| Crystal | Space group | System | observed | Method | Remark | Result |
|---|---|---|---|---|---|---|
| Pb3ZrTi2O9 (lead zirconium titanium oxide) | P-3m1 | - | - | SevenNet-l3i5 (machine-learned potential) | without LO-TO splitting | highest zone-center phonon 801 cm-1 |
| Ga3AlPSb3 | P1 | in the Ga3AlPAs3 lattice | - | PBE | - | mean distance to the nearest neighbour 2.394 Å; mean distance from the Sb site to its 4 nearest neighbours 2.520 Å |
| In2GaAlSb4 (indium gallium aluminum antimonide) | P3m1 | - | - | PET-MAD-S 1.6 (machine-learned potential) | - | volume 32.1 Å³/atom |
| Hf3Zr2TiN6 (hafnium zirconium titanium nitride) | C2/m | +1.2% uniaxial strain parallel to [001] | - | r2SCAN | - | volume 11.5 Å³/atom |
| MgSiN2 | R3m | - | MgSiN2 (wurtzite-type superstructure, orthorhombic, Pna21): band gap 5.6 eV (powder, X-ray absorption and emission spectroscopy) | r2SCAN+rVV10 | - | calculated band gap 2.11 eV |
| CuHFCl | R3m | +1% biaxial strain parallel to (0001) | - | PBE+D3(BJ) | - | lattice constant a 3.892 Å; density 2.791 g/cm³; mean distance to the nearest neighbour 1.555 Å; shortest distance from H to its first shell of neighbours 0.955 Å; longest distance from H to its first shell of neighbours 0.955 Å; strain normal to the (0001) plane -0.428 % |
| Mn2CoAgSb2 (manganese cobalt silver antimonide) | R3m | - | - | PBE | - | density of states within about 0.2 eV of the Fermi level 0.328 states/eV per atom; spin polarisation near the Fermi level 73.79 %; largest spin moment on one atom 3.739 μB |
| TaTi2NbO8 (tantalum titanium niobium oxide) | Pmmm | - | - | HSE06 | - | calculated band gap 0.00 eV |
| RbHg4As3 (rubidium mercury arsenide) | P4/mmm | in the CsHg4As3 lattice | - | PBE | - | density of states within about 0.2 eV of the Fermi level 0.399 states/eV per atom |
| simple cubic Bi | Pm-3m | - | - | PBE | - | density of states within about 0.2 eV of the Fermi level 0.592 states/eV per atom; mean Fermi velocity 15.88 10⁵ m/s |
| PbGeO4 | I41md | - | - | r2SCAN | doubtful: it includes the strain energy of another functional's geometry | formation energy -1.34 eV/atom |
| ordered In0.5Ga0.5N | P-4m2 | (001) biaxial strain, ε_∥ = -3%, ε_⊥ = 0 | - | PBEsol | - | energy relative to the unstrained cell 28.56 meV/atom; mean in-plane stress, positive in tension -11.85 GPa |
| InAlO3 (indium aluminum oxide) | C2/m | - | - | PBEsol | - | electron effective mass 0.25 m_e |
| ScGaO3 (scandium gallium oxide) | I4/mcm | - | - | PBEsol | - | formation energy -2.53 eV/atom |
| Ca2Mg2OF6 | Pmmn | +1% biaxial strain in the (001) plane | - | PBEsol | - | calculated band gap 4.56 eV |
| MgCdTe2 | I-42d | - | - | WC | - | energy relative to the R3m structure 0.26 meV/atom |
| KScTi2O6 (potassium scandium titanium oxide) | Amm2 | - | - | r2SCAN | doubtful: it includes the strain energy of another functional's geometry | formation energy -3.18 eV/atom |
| grattarolaite (Fe3PO7) | R3m | -2.25% biaxial strain in the (0001) plane, other dimensions held | unstrained Fe3PO7 (rhombohedral, non-centrosymmetric, R3m): ordered moment 4.3 μB (powder, for Fe) | PBEsol | not the ground state | largest spin moment on one atom 3.677 μB; energy relative to the unstrained cell 10.52 meV/atom; mean in-plane stress, positive in tension -6.579 GPa |
| AgCu2Sb (silver copper antimonide) | F-43m | pressurized to 6 GPa | - | PBEsol | - | calculated band gap 0.00 eV |
| HfTi2O6 | C2 | - | - | PBE | - | formation energy -3.12 eV/atom |
| Y3TaO7 (yttrium tantalum oxide) | C2221 | - | - | HSE06@PBE | - | calculated smallest direct gap 5.721 eV |
| MgZnAl4O8 | F-43m | - | - | r2SCAN | - | density 4.101 g/cm³; mean distance to the nearest neighbour 1.917 Å; lattice constant a 8.079 Å; mean distance from the Al site to its 6 nearest neighbours 1.914 Å |
| rhombohedral LaAlO3 | - | +1% biaxial strain parallel to (0001) | unstrained LaAlO3 (R-3c): volume 10.85 Å³/atom (diffraction) | PBE | - | volume 11.4 Å³/atom |
| LaBiAl2O6 | R32 | +2.25% shear strain between [1-100] and [0001] | - | PBEsol | doubtful: the cells may differ in a second way, such as a distortion that only some of them made, so their differences needn't come from the stated change | hole mass (harmonic mean over directions) 1.462 m_e; energy relative to the unstrained cell 0.573 meV/atom; shear stress 1.828 GPa |
| VSnS2Se2 | P3m1 | - | - | PBE+D3(BJ) | - | formation energy -0.57 eV/atom |
| NbWS2Se2 | - | two-dimensional crystal, biaxial strain ε_∥ = -1.5% | - | PBEsol | - | density of states within about 0.2 eV of the Fermi level 0.594 states/eV per atom; energy relative to the unstrained cell 7.183 meV/atom; mean in-plane stress, positive in tension -2.346 N/m |
| In5NP3As | Cm | - | - | GFN1-xTB (tight binding) | without LO-TO splitting | highest zone-center phonon 408 cm-1 |
| In2Al4N3Sb3 | P3m1 | - | - | r2SCAN+rVV10 | - | volume 18.6 Å³/atom |
| K2TeOF4 | Cmcm | - | a = 6.3, b = 13.989, c = 6.517 Å (diffraction, on the paper's own axes) | r2SCAN | - | lattice constant a 6.247 Å; lattice constant b 13.40 Å; lattice constant c 6.624 Å; density 3.568 g/cm³; mean distance to the nearest neighbour 2.169 Å; shortest distance from F to its first shell of neighbours 2.072 Å |
| KTi2CP | P4mm | - | - | PBEsol | - | lattice constant a 4.030 Å; lattice constant c 6.613 Å; density 2.750 g/cm³; mean distance to the nearest neighbour 2.309 Å |
| Mo7CrN8 (molybdenum chromium nitride) | P3m1 | (0001) biaxial strain, ε_∥ = +3.6%, ε_⊥ = 0 | - | BLYP | - | energy relative to the unstrained cell 45.73 meV/atom; mean in-plane stress, positive in tension 17.45 GPa |
| CrSe2 | - | sheet, on the lattice of VSe2 | - | PBEsol | - | magnetic moment 0.73 μB/atom |